Calculated properties

InAl₂P₂As (P3m1) by r2SCAN → atomic volume 22.9 Å^3/atom
L12 AuPd₃ by EAM (force field) → atomic volume 15.3 Å^3/atom
TaSe₂F (Imma) by SevenNet-0 (machine-learned potential) → atomic volume 26.3 Å^3/atom
TaNi2 (P6/mmm) by LDA → atomic volume 12.3 Å^3/atom [experiment: TaNi2 (I4/mmm): volume = 13.23 Å³/atom (diffraction)]
MgAu₂O₄ (I4₁/a) by r2SCAN → atomic volume 11.8 Å^3/atom
Zn₆S₅Se (C222) by Stillinger-Weber (force field) → atomic volume 20.5 Å^3/atom
MgTiO3 (Cmcm) by r2SCAN → atomic volume 9.7 Å^3/atom [experiment: MgTiO3 (R-3): volume = 10.25 Å³/atom (diffraction)]
FrBaF₃ (R3c) by PET-MAD-S 1.6 (machine-learned potential) → atomic volume 25.9 Å^3/atom
Al₅P₂AsN₂ (I-4m2), at 6 GPa by LDA → atomic volume 14.9 Å^3/atom
CdNi₂Ga (P4/mmm) by HSE06 → atomic volume 13.4 Å^3/atom
TiRu2Al3 (Pm) by HSE06 → atomic volume 14.6 Å^3/atom
CaCdPH (P6₃mc) by PBEsol+D3(BJ)-ATM → atomic volume 17.6 Å^3/atom
yttrium monosilicide (YSi) (P2₁/m) by BEEF-vdW → atomic volume 21.5 Å^3/atom
YPd₄Ag (F-43m) by r2SCAN → atomic volume 17.5 Å^3/atom
MgScGe2 (P4/mmm) by MACE-MPA-0 (machine-learned potential) → atomic volume 18.6 Å^3/atom
Nb₆Pt₃CuNi₂ (C2/m), at 10 GPa by r2SCAN → atomic volume 14.7 Å^3/atom
ZnCd₅Te₆ (P31m) by PBEsol → atomic volume 33.0 Å^3/atom
BaMg₂Cu₂ (I4/mmm) by r2SCAN → atomic volume 23.6 Å^3/atom
VCo₃Al₂ (P4/mmm), -1.2% uniaxial strain along [001] by PET-OMat-S (machine-learned potential) → atomic volume 11.8 Å^3/atom
NiIn₂ (I4/mcm) by HSE06 → atomic volume 18.6 Å^3/atom
BaRaZrSnO₆ (F-43m) by PET-MAD-S 1.6 (machine-learned potential) → atomic volume 14.8 Å^3/atom
ScInGa2N4 (P3m1) by BEEF-vdW → atomic volume 13.7 Å^3/atom
Cu₄As (I4/m), +1.2% uniaxial strain along [110] by PBEsol → atomic volume 12.3 Å^3/atom
HfMoSn₂S₈ (C2/m), -0.75% biaxial strain in the (010) plane by PET-OMat-S (machine-learned potential) → atomic volume 23.5 Å^3/atom